orthorhombic Na2YVF8 in Cmmm, orthorhombic / r²SCAN+U / electron effective mass m_n* (density of states) 27 m0 / effective density of states for electrons at T = 300 K 3.5e+21 cm⁻³ / CB1–CB2 separation within the CBM spin channel 1.94 eV / ΔE from CBM to opposite-spin CBM 1.27 eV / valence-band density-of-states effective mass 14 m0 / N_v at 300 K 1.3e+21 cm⁻³
triclinic C2H6OSe in P-1, triclinic / r²SCAN+rVV10 / electron effective mass m_n* (density of states) 0.99 m0 / effective density of states for electrons at T = 300 K 2.5e+19 cm⁻³ / energy offset of the second conduction band from the first 0.45 eV / effective mass of holes 6.3 m0 / valence-band density-of-states effective mass 8.6 m0 / N_v at 300 K 6.4e+20 cm⁻³
cubic Ca3Mo2Si3O12 in Ia-3d, cubic / r²SCAN+U / electron effective mass m_n* (density of states) 0.95 m0 / effective density of states for electrons at T = 300 K 2.3e+19 cm⁻³ / CB1–CB2 separation within the CBM spin channel 0.39 eV / effective mass of holes 4.6 m0 / valence-band density-of-states effective mass 7.2 m0 / N_v at 300 K 4.8e+20 cm⁻³
trigonal Cs2LiVCl6 in P-3m1, trigonal / r²SCAN+U+rVV10 / electron effective mass m_n* (density of states) 23 m0 / effective density of states for electrons at T = 300 K 2.8e+21 cm⁻³ / CB1–CB2 separation within the CBM spin channel 1.18 eV / valence-band density-of-states effective mass 19 m0 / N_v at 300 K 2.1e+21 cm⁻³ / energy offset ΔE to the next same-spin valence band 0.02 eV
scheelite-type SrCrO4 / r²SCAN / electron effective mass m_n* (density of states) 2.7 m0 / effective density of states for electrons at T = 300 K 1.1e+20 cm⁻³ / energy offset of the second conduction band from the first 0.07 eV / effective mass of holes 4.1 m0 / valence-band density-of-states effective mass 8.7 m0 / N_v at 300 K 6.5e+20 cm⁻³
tetragonal antiperovskite Li2(OH)Cl / r²SCAN+rVV10 / electron effective mass m_n* (density of states) 0.51 m0 / effective density of states for electrons at T = 300 K 9.2e+18 cm⁻³ / energy offset of the second conduction band from the first 1.83 eV / effective mass of holes 2.0 m0 / valence-band density-of-states effective mass 4.2 m0 / N_v at 300 K 2.2e+20 cm⁻³
rhombohedral SrMg3(CO3)4 in R32, rhombohedral / r²SCAN / electron effective mass m_n* (density of states) 2.6 m0 / effective density of states for electrons at T = 300 K 1.1e+20 cm⁻³ / energy offset of the second conduction band from the first 0.14 eV / effective mass of holes 26 m0 / valence-band density-of-states effective mass 15 m0 / N_v at 300 K 1.5e+21 cm⁻³
C28H32B2N8O2S4U in P-1 / r²SCAN+rVV10 / electron effective mass m_n* (density of states) 24 m0 / effective density of states for electrons at T = 300 K 3e+21 cm⁻³ / energy offset of the second conduction band from the first 0.03 eV / effective mass of holes 3.1 m0 / valence-band density-of-states effective mass 4.9 m0 / N_v at 300 K 2.7e+20 cm⁻³
triclinic Ni2Ti3V(PO4)6 in P1, triclinic / r²SCAN+U / electron effective mass m_n* (density of states) 10 m0 / effective density of states for electrons at T = 300 K 8.2e+20 cm⁻³ / CB1–CB2 separation within the CBM spin channel 0.06 eV / ΔE from CBM to opposite-spin CBM 0.02 eV / valence-band density-of-states effective mass 13 m0 / N_v at 300 K 1.1e+21 cm⁻³
Sr2PtN2 in I4/mmm / r²SCAN / electron effective mass m_n* (density of states) 2.9 m0 / effective density of states for electrons at T = 300 K 1.3e+20 cm⁻³ / CB1–CB2 separation within the CBM spin channel 0.14 eV / effective mass of holes 0.71 m0 / valence-band density-of-states effective mass 1.4 m0 / N_v at 300 K 4.1e+19 cm⁻³
triclinic C15H13Cl3N3NdO in P-1, triclinic / r²SCAN+rVV10 / electron effective mass m_n* (density of states) 7.4 m0 / effective density of states for electrons at T = 300 K 5.1e+20 cm⁻³ / energy offset of the second conduction band from the first 0.00 eV / effective mass of holes 3.4 m0 / valence-band density-of-states effective mass 3.6 m0 / N_v at 300 K 1.7e+20 cm⁻³
rhombohedral ordered CaTe0.5Se0.5 in R-3m, rhombohedral / r²SCAN+rVV10 / electron effective mass m_n* (density of states) 0.98 m0 / effective density of states for electrons at T = 300 K 2.5e+19 cm⁻³ / energy offset of the second conduction band from the first 2.15 eV / effective mass of holes 0.61 m0 / valence-band density-of-states effective mass 0.96 m0 / N_v at 300 K 2.4e+19 cm⁻³
CeSiBO5 in P31 / r²SCAN+U / electron effective mass m_n* (density of states) 13 m0 / effective density of states for electrons at T = 300 K 1.2e+21 cm⁻³ / CB1–CB2 separation within the CBM spin channel 0.00 eV / ΔE from CBM to opposite-spin CBM 0.88 eV / valence-band density-of-states effective mass 39 m0 / N_v at 300 K 6.1e+21 cm⁻³
half-Heusler YNiBi in F-43m, cubic / r²SCAN / electron effective mass m_n* (density of states) 2.7 m0 / effective density of states for electrons at T = 300 K 1.1e+20 cm⁻³ / energy offset of the second conduction band from the first 1.98 eV / effective mass of holes 0.28 m0 / valence-band density-of-states effective mass 0.83 m0 / N_v at 300 K 1.9e+19 cm⁻³; vs measured: hole mass 0.4 m_e (powder, 300 K, density-of-states mass from Seebeck and Hall data)
monoclinic RbFeZrSe3 in P21/m, monoclinic / r²SCAN+rVV10 / electron effective mass m_n* (density of states) 1.5 m0 / effective density of states for electrons at T = 300 K 4.6e+19 cm⁻³ / CB1–CB2 separation within the CBM spin channel 0.12 eV / effective mass of holes 7.9 m0 / valence-band density-of-states effective mass 5.3 m0 / N_v at 300 K 3.1e+20 cm⁻³
orthorhombic Rb3Cl2F in Immm, orthorhombic / r²SCAN+rVV10 / electron effective mass m_n* (density of states) 0.45 m0 / effective density of states for electrons at T = 300 K 7.6e+18 cm⁻³ / energy offset of the second conduction band from the first 1.96 eV / effective mass of holes 3.2 m0 / valence-band density-of-states effective mass 5.8 m0 / N_v at 300 K 3.5e+20 cm⁻³